DFT results

Crystal & Symmetry & Case & Method & Remark & Result & measured \\
\hline
tetragonal NbSn$_{2}$ScO$_{6}$ & P4/mmm & - & PBEsol & doubtful & directionally averaged hole effective mass (harmonic mean) 0.391 m0 & - \\
orthorhombic ordered RbCaCl$_{2.5}$Br$_{0.5}$ & Cmmm & - & RPBE & doubtful & directionally averaged hole effective mass (harmonic mean) 1.700 m0 & - \\
cubic TiSrO$_{3}$ & - & - & AM05 & doubtful & directionally averaged hole effective mass (harmonic mean) 1.121 m0 & - \\
monoclinic ordered InTe$_{0.125}$S$_{0.125}$Se$_{0.75}$ & Cm & under biaxial strain of -1.6% in the (100) plane & r2SCAN+D3(BJ) & - & directionally averaged hole effective mass (harmonic mean) 0.285 m0 & - \\
rock-salt SrSe & Fm$\bar{3}$m & ε_[001] = -1.2%, uniaxial & PBE+D3(BJ) & - & directionally averaged hole effective mass (harmonic mean) 0.417 m0; elastic strain energy 1.498 meV per atom; uniaxial tensile stress (negative in compression) -1.370 GPa & - \\
orthorhombic InKClBr & Amm2 & - & r2SCAN+rVV10 & - & directionally averaged hole effective mass (harmonic mean) 0.405 m0 & - \\
tetragonal ordered Cd$_{0.2}$Zn$_{0.8}$Te & I$\bar{4}$m2 & ε_[001] = -0.5%, uniaxial & PBE & - & directionally averaged hole effective mass (harmonic mean) 0.196 m0 & - \\
MgCdSn2O6 & R3 & at 5 GPa & PBEsol & - & directionally averaged hole effective mass (harmonic mean) 2.134 m0 & - \\
hexagonal AlInO$_{3}$ & P6$_{3}$/mmc & - & r²SCAN & - & directionally averaged hole effective mass (harmonic mean) 1.485 m0 & - \\
trigonal Sn$_{3}$ZrSe$_{8}$ & P$\bar{3}$m1 & under biaxial strain of -0.75% in the (0001) plane & r²SCAN & - & directionally averaged hole effective mass (harmonic mean) 0.548 m0 & - \\
wurtzite ZnS & P6$_{3}$mc & ε_[11$\bar{2}$0] = -1.2%, uniaxial & PBE & - & directionally averaged hole effective mass (harmonic mean) 0.448 m0 & unstrained ZnS (P63mc): hole mass 1.4 m_e (along c, top) \\
monoclinic ordered Sn$_{0.5}$Ge$_{0.25}$Si$_{0.25}$O$_{2}$ & Pm & +3% biaxial strain in (001), no Poisson relaxation & PBEsol & - & directionally averaged hole effective mass (harmonic mean) 1.616 m0; elastic strain energy 26.59 meV per atom; average in-plane stress (tensile positive) 13.37 GPa & - \\